{"formula": "Cu", "xc": "r²SCAN", "C44 [GPa]": 90.55, "ν (Hill average)": 0.343, "polycrystalline longitudinal elastic wave velocity vl [km/s]": 5.096, "speed of sound (shear waves, polycrystal) [km/s]": 2.492, "Debye temperature from elastic wave velocities [K]": 369.6, "experiment": "C44 75.4 GPa (at room temperature, by averaging published measurements, on single crystals), Poisson's ratio 0.33 (fcc, polycrystal), longitudinal speed of sound 4.7 km/s (polycrystal, 293 K), transverse speed of sound 2.26 km/s (293 K, isotropic solid), Debye temperature 345 K (approximate)"}